{"formula": "MnP-type zirconium monotelluride", "xc": "WC", "density of states within about 0.2 eV of the Fermi level [states/eV per atom]": 0.431}
{"formula": "tetragonal Ba2HfZrO6", "sg": "P4/mmm", "case": "neutral oxygen vacancy (next to 2 Zr), periodic cell with 30 atoms", "xc": "HSE06@PBE", "calculated widest gap near the Fermi level [eV]": 3.686, "calculated gap between filled and empty levels [eV]": 1.189}
{"formula": "fcc aluminium", "case": "(111) facet, film thickness 7.0 Å", "xc": "MS2", "surface energy [J/m²]": 0.9, "experiment": "Al (fcc, Fm-3m): mean surface energy = 1.14 J/m²"}
{"formula": "monoclinic Ag3NbO4", "sg": "C2/c", "xc": "PBE", "hole mass (harmonic mean over directions) [m_e]": 1.571}
{"formula": "zinc blende hafnium monocarbide", "case": "(110) facet, film thickness 7.1 Å", "xc": "r2SCAN", "calculated band gap [eV]": 0.5}
{"formula": "hexagonal TaVN2", "sg": "P-6m2", "case": "(11-20) facet, film thickness 5.7 Å", "xc": "r2SCAN", "remark": "doubtful", "work function [eV]": 4.1}
{"formula": "hexagonal InAlO3", "sg": "P6_3/mmc", "case": "germanium atom occupying an aluminum lattice site, 1 out of 6", "xc": "SevenNet-l3i5+D3(BJ) (machine-learned potential)", "substitution energy [eV]": 4.5}
{"formula": "trigonal magnesium tetrahydroaluminate (MgAl2H8)", "sg": "P-3m1", "case": "nanosheet, 1 monolayer", "xc": "PBE+D3(BJ)", "formation energy [eV per atom]": 0.0}
{"formula": "triclinic Mg3ZnSi4N8", "sg": "P1", "xc": "PBEsol", "hole mass (harmonic mean over directions) [m_e]": 1.211, "energy of mixing from MgSiN2 and ZnSiN2 in the Pna21 structure [meV/atom]": -1.020}
{"formula": "tetragonal WMoCuAl5", "sg": "P4/mmm", "xc": "PBE", "density of states within about 0.4 eV of the Fermi level [states/eV per atom]": 0.184}
{"formula": "rhombohedral Ta2W2Mo", "sg": "R3m", "case": "titanium atom occupying a molybdenum lattice site, 1 out of 7", "xc": "revPBE", "density of states within about 0.4 eV of the Fermi level [states/eV per atom]": 0.589}
{"formula": "monoclinic Ga2TeSe", "sg": "Cm", "xc": "PET-OMat-S+D3(BJ) (machine-learned potential)", "bulk modulus [GPa]": 25}
{"formula": "MoVSeTe3", "sg": "P3m1", "case": "neutral V vacancy, 24-atom cell", "xc": "rev-vdW-DF2", "mean outward shift of the defect site's first shell of neighbours [Å]": 0.016, "largest shift of a host atom [Å]": 0.035}
{"formula": "cubic manganese disulphide (MnS2)", "sg": "Pa-3", "case": "(001) facet, film thickness 10.9 Å", "xc": "PBEsol", "mean distance to the nearest neighbour [Å]": 2.225, "distance between the film's outermost nuclei [Å]": 9.740, "shortest distance between two atoms [Å]": 2.215}
{"formula": "InSb", "case": "(110) film, about 9 Å thick", "xc": "PBE", "calculated smallest direct gap [eV]": 0.704}
{"formula": "rhombohedral Bi2Te2S", "sg": "R3m", "case": "nanosheet, 1 monolayer", "xc": "LDA", "remark": "doubtful", "ionization energy [eV]": 5.4}
{"formula": "cubic ruthenium metal (Ru)", "sg": "Fm-3m", "case": "(001) facet, film thickness 3.7 Å", "xc": "r2SCAN", "work function [eV]": 4.7, "experiment": "Ru (P63/mmc): work function = 5.44 eV (single crystal, (001) face)"}
{"formula": "monoclinic MgCd2O3", "sg": "Cm", "xc": "SevenNet-l3i5 (machine-learned potential)", "volume [Å³ per atom]": 15}
{"formula": "AgTeSe2", "sg": "I4/mmm", "xc": "r2SCAN", "remark": "doubtful: the cell and its end members may not have kept one structure", "energy of mixing from AgTe3 and AgSe3 in the Im-3m structure [meV/atom]": -29.44}
{"formula": "NiCuAl2", "sg": "Cm", "xc": "PET-OMat-S (machine-learned potential)", "shear modulus (Hill average) [GPa]": 59.46, "Young's modulus (Hill average) [GPa]": 155.4, "Poisson's ratio (Hill average)": 0.307}
{"formula": "CuBiTeSe", "sg": "Pmc21", "case": "(010) surface, 4.4 Å film", "xc": "PBE", "ionization energy [eV]": 4.6}
{"formula": "orthorhombic La2OSeS", "sg": "Pmn2_1", "xc": "SevenNet-l3i5 (machine-learned potential)", "formation energy [eV per atom]": -2.6}
{"formula": "monoclinic In2AlPAs2", "sg": "Cm", "case": "neutral phosphorus vacancy, 30-atom cell, μi = μi(pure element)", "xc": "r2SCAN", "remark": "doubtful", "formation energy [eV]": 3.4}
{"formula": "Ga2AlN3", "sg": "I-4m2", "case": "neutral Al vacancy, 30-atom cell", "xc": "HSE06@PBE", "calculated widest gap near the Fermi level [eV]": 1.873, "calculated gap between filled and empty levels [eV]": 1.020, "net spin moment of the cell [μB]": 3, "largest spin moment on one atom [μB]": 0.223, "experiment": "Ga2AlN3 (alloy, P63mc): band gap = 4.09 eV (film, photoluminescence peak)"}